DFT results

orthorhombic MoCoNiSi₆ [Imm2] by DFT (PBEsol) => cell volume per atom 14 Å³/atom
SnBi2Te4 [Cccm] by DFT (PBE) => cell volume per atom 36 Å³/atom
orthorhombic WPtSe₄ [Pmn2₁] by DFT (LDA) => cell volume per atom 20 Å³/atom
trigonal ordered Sn₀.₂₅Si₀.₂₅Ge₀.₅ [P3m1], P3m1 chemical order, 25% hetero-pairs by GFN1-xTB (tight binding) => cell volume per atom 26 Å³/atom
monoclinic HgZn₅Se₆ [Pm], (001)-plane biaxial strain: +1% by Stillinger-Weber (force field) => cell volume per atom 24 Å³/atom
cubic Ni₂ZnGe [Fm-3m], pressure: 6 GPa by PET-OMat-S (machine-learned potential) => cell volume per atom 12 Å³/atom
HfGeO4 [Cmmm] by MACE-MPA-0 (machine-learned potential) => cell volume per atom 11 Å³/atom [measured: HfGeO4 (I41/a): volume = 10.34 Å³/atom (diffraction)]
tetragonal TaAs₂ [I4/mmm] by PBE+D3(BJ) => cell volume per atom 16 Å³/atom
cubic Zr [Fm-3m] by DFT (PBEsol) => cell volume per atom 22 Å³/atom [measured: Zr (Im-3m): volume = 23.72 Å³/atom (diffraction)]
triclinic Tl₂Mn₃O₇ [P-1] by PBE+U => cell volume per atom 15 Å³/atom
tetragonal V₂CP [P4/mmm] by DFT (PBE) => cell volume per atom 12 Å³/atom
Cd3Se2Te [P3m1], P3m1 order with 33% unlike pairs by DFT (PBEsol) => cell volume per atom 30 Å³/atom
Li2AuIn [F-43m] by PET-OMAD-S (machine-learned potential) => cell volume per atom 17 Å³/atom [measured: volume = 16.90 Å³/atom (diffraction)]
trigonal MoVTe₂Se₂ [P3m1], (0001)-plane biaxial strain: +1% by rev-vdW-DF2 => cell volume per atom 23 Å³/atom
hexagonal MoWS₂Se₂ [P-6m2] by GFN1-xTB (tight binding) => cell volume per atom 18 Å³/atom
cubic PbTiO₃, pressure: 8 GPa by DFT (PBE) => cell volume per atom 12 Å³/atom [measured: PbTiO3 (P4mm) at ambient pressure: volume = 12.63 Å³/atom (diffraction)]
trigonal CaZn₂O₃ [P3m1] by rigid-ion Morse (force field) => cell volume per atom 14 Å³/atom
SnGeO4 [I41/a] by DFT (PBE) => cell volume per atom 11 Å³/atom
trigonal K₂PtC₂ [P-3m1], (11-20)-plane biaxial strain: +4.5% by DFT (r2SCAN) => cell volume per atom 25 Å³/atom
trigonal ordered Ga₀.₇₅Al₀.₂₅N [P3m1], (10-10)-plane biaxial strain: +2.4% by DFT (PBEsol) => cell volume per atom 12 Å³/atom
orthorhombic Ba₂Fe₄P₃Br₃ [Amm2] by PET-OMat-S (machine-learned potential) => cell volume per atom 24 Å³/atom
FeNiSi2 [P21], +3% uniaxial strain along [100] by SevenNet-0 (machine-learned potential) => cell volume per atom 11 Å³/atom
trigonal ordered MoS₁.₅Se₀.₅ [P3m1], [1-100] axis strained uniaxially by +2.4% by DFT (LDA) => cell volume per atom 18 Å³/atom
orthorhombic ordered Al₀.₃₇₅Ga₀.₆₂₅N [Pmm2] by rev-vdW-DF2 => cell volume per atom 13 Å³/atom